Simulation summary

[PET-OMAD-S (machine-learned potential)] ordered Sc0.5Ga0.125Al0.375N (space group Pm, #6), uniaxial [100] strain of -1%: volume per atom = 9.9 Å³/atom
[PBE] Fe9Pt2Pd (space group P4/mmm), +3% biaxial strain in the (100) plane: volume per atom = 13.1 Å³/atom
[PBEsol] TiV2NbO8 (space group Cmmm, #65), -1% (001) biaxial strain: volume per atom = 10.3 Å³/atom
[PET-OMat-S (machine-learned potential)] Ta3WO8 (space group Immm), at 20 GPa: volume per atom = 11.3 Å³/atom
[LDA] GeSi2 (space group Imm2, #44), +1.6% (001) biaxial strain: volume per atom = 20.6 Å³/atom
[PBEsol] InPbSi (space group P63/mmc): volume per atom = 23.7 Å³/atom
[r²SCAN] K3NbO8 (space group I-42m): volume per atom = 15.0 Å³/atom
[PBE+D3(BJ)] 1T-TiSe2, P = 2 GPa: volume per atom = 19.7 Å³/atom [measured: TiSe2 (P-3m1) at ambient pressure: volume = 21.60 Å³/atom (diffraction)]
[r²SCAN] W2AlC (space group P6_3/mmc, #194): volume per atom = 13.2 Å³/atom
[MACE-MPA-0 (machine-learned potential)] In2GaAlS6 (space group R3): volume per atom = 20.4 Å³/atom
[SevenNet-l3i5 (machine-learned potential)] AlB2-type CaSi2 (space group P6/mmm, #191): volume per atom = 20.8 Å³/atom [measured: CaSi2 (P-3m1): volume = 22.25 Å³/atom (diffraction)]
[PBEsol] ordered Hg0.8Zn0.2Se (space group R3m, #160), -0.5% (0001) biaxial strain: volume per atom = 27.5 Å³/atom
[MACE-MPA-0 (machine-learned potential)] Fe5Co2 (space group Fmmm, #69), +2.4% (001) biaxial strain: volume per atom = 12.1 Å³/atom
[RPBE] PdPt3 (space group Pm-3m, #221): volume per atom = 15.8 Å³/atom
[PBE] SrAl2NbO6 (space group P-3m1, #164): volume per atom = 12.0 Å³/atom
[PBEsol] RuPtNi2Ge4 (space group Pm, #6), -1.2% (001) biaxial strain: volume per atom = 14.3 Å³/atom